Formula & Symmetry & System & expt. & Functional & Remark & Result \\
\hline
antiperovskite Sr$_{3}$SnO & Pm-3m & H interstitial & - & r2SCAN+rVV10, against HSE06's band edges & - & distance of the deepest charge transition level from the closer band edge 0.04 eV; position of the defect's donor level below E$_{CBM}$ 0.12 eV; acceptor ionisation energy (E$_{A}$ − E$_{V}$) 0.04 eV; formation energy of H_i⁺ at the VBM 1.20 eV \\
SrSi$_{4}$O$_{9}$ & P321 & - & - & HSE06 & - & computed minimum direct energy gap 6.63 eV \\
Y$_{2}$In$_{4}$O$_{9}$ & P-3c1 & - & - & r²SCAN & - & crystallographic density D$_{x}$ 6.48 g/cc; decomposition energy (negative if stable) 44 meV per atom; cohesion energy 5.36 eV atom⁻¹ \\
PrLuO$_{3}$ & Pnma & (100) facet, against: Si & - & band alignment in G0W0 (on r2SCAN's bands) & 4f levels left out & G0W0 ionization potential 7.14 eV; G0W0 electron affinity 0.29 eV; CBO vs Si (G0W0, most stable face) 4.33 eV; G₀W₀ hole barrier Φ$_{h}$ from Si at the lowest-energy surface 1.20 eV; minimum band offset relative to Si (G0W0) 1.20 eV \\
LaB$_{2}$C & Pbam & (121) facet & - & r²SCAN & - & workfunction 2.50 eV \\
Sc$_{6}$C$_{4}$O & C2/m & (20-1) facet & - & r²SCAN & - & workfunction 2.54 eV \\
ZnIn$_{2}$GeP$_{4}$ & I-42m & - & - & r2SCAN+rVV10 & - & bulk elastic modulus 77 GPa \\
Tl$_{2}$Ba$_{5}$Mn$_{5}$(SO$_{4}$)$_{12}$ & P2 & - & - & r2SCAN+U & the magnetic order is undecided & net magnetization 0.35 μB/atom \\
Li$_{3}$Ag$_{9}$Te$_{2}$ & P2$_{1}$/m & (101) facet & - & r²SCAN & - & surface energy per unit area 0.65 J/m2 \\
Sc$_{2}$AuB$_{3}$ & P-3m1 & - & - & r²SCAN & - & enthalpy of formation -0.78 eV atom⁻¹ \\
WTa4Sc7NaC9F6 & Cm, #8 & - & - & r²SCAN & - & bulk elastic modulus 90 GPa \\
BaAuSi & P6$_{3}$/mmc & (11-24) facet & - & r²SCAN & - & workfunction 3.00 eV \\
Zr$_{4}$C$_{3}$O & Pm-3m & - & - & r²SCAN & - & cell volume per atom 12.8 Å^3/atom \\
ZrAu & P4/nmm & - & - & r²SCAN & - & bulk elastic modulus 137 GPa \\
Zr$_{3}$Cu$_{3}$GeSi$_{2}$ & Fmmm & - & - & r²SCAN & - & crystallographic density D$_{x}$ 6.91 g/cc; decomposition energy (negative if stable) 4 meV per atom; cohesion energy 5.35 eV atom⁻¹; N(E$_{F}$) 0.30 per eV per atom \\
Ca3Ir3In & Cmcm & - & - & r²SCAN & - & net magnetization 0.00 μB/atom \\
TaN & P63/mmc & - & TaN (P-6m2): bulk modulus 351 GPa (powder, in situ high-pressure X-ray diffraction) & GGA-PBEsol & - & bulk elastic modulus 364 GPa \\
La$_{2}$TiVO$_{6}$ & P2$_{1}$/c & double counting: following, kelvin: 1000, wavelength: 633 & - & r2SCAN+DMFT at 1000 K with no U on the anions, paramagnetic, at long wavelengths & - & DMFT refractive index n in the long-wavelength limit 2.29 \\
ScInAl$_{2}$O$_{6}$ & P2$_{1}$/m & (100) facet & - & r²SCAN & - & surface energy per unit area 1.74 J/m2 \\
ScNbGe$_{2}$ & Pmn2$_{1}$ & - & - & r2SCAN+rVV10 & - & enthalpy of formation -0.66 eV atom⁻¹ \\
NaCuZnIn$_{2}$Te$_{5}$ & P2$_{1}$2$_{1}$2$_{1}$ & - & - & r²SCAN & - & net magnetization 0.00 μB/atom \\
SrCu$_{2}$SiSe$_{4}$ & I222 & - & - & r2SCAN, harmonic & - & lowest Γ-point optical phonon frequency (r2SCAN, negative if imaginary) -38 cm-1; highest optical phonon frequency at the Gamma point calculated with r2SCAN without LO/TO splitting 409 cm-1; min. cell-doubling phonon freq. (r2SCAN, imaginary as negative) -46 cm-1; frequency of the leading phonon instability in r²SCAN (negative, 0 if no mode is unstable) -46 cm-1; highest frequency in the r²SCAN phonon dispersion 427 cm-1 \\
La$_{4}$Cu$_{2}$Te$_{3}$ & C2/m & - & - & GGA-PBEsol & - & computed bandgap energy 0.00 eV \\
RbZn2VMoO8 & P21/c & (20-1) surface & - & the study of adsorption in BEEF-vdW (on RPBE's structures) & - & σ(E$_{ads}$) of H$_{2}$O from the BEEF-vdW ensemble 0.20 eV; σ(E$_{ads}$) of NH$_{3}$ from the BEEF-vdW ensemble 0.18 eV; Bayesian error estimate σ for the difference in H$_{2}$O and NH$_{3}$ adsorption energies (BEEF-vdW) 0.09 eV \\
hexagonal Fe$_{3}$Ge & - & (10-10) facet & - & r²SCAN & - & surface energy per unit area 1.47 J/m2 \\
Rb$_{2}$ZnSiO$_{4}$ & I-4 & (101) facet & - & r2SCAN+rVV10 & may be polar & surface energy per unit area 0.82 J/m2 \\
Li$_{2}$ZnSiS$_{4}$ & Pmn2$_{1}$ & (010) facet, atoms: as cut & - & r2SCAN+rVV10 & - & E$_{vac}$ − E$_{VBM}$ (semilocal DFT) 5.25 eV; electron affinity (semilocal DFT) 1.84 eV \\
magnesium hydroxide (Mg(OH)$_{2}$) & Fd-3m & - & - & r²SCAN & - & net magnetization 0.00 μB/atom \\
TlGaO$_{2}$(OH)$_{2}$ & Pnma & - & - & HSE06+D3 & - & computed bandgap energy 2.52 eV \\
ZrNiSi & Pnma & (101) surface, no spin & - & r²SCAN & - & workfunction 3.41 eV \\
TiMo$_{3}$Te$_{8}$ & P-3m1 & - & - & HSE06 & - & computed bandgap energy 0.00 eV \\
Ga$_{15}$Al$_{16}$Ge$_{2}$As$_{31}$ & R3m & non-spin-polarized & - & r2SCANh & - & enthalpy of formation -0.53 eV atom⁻¹ \\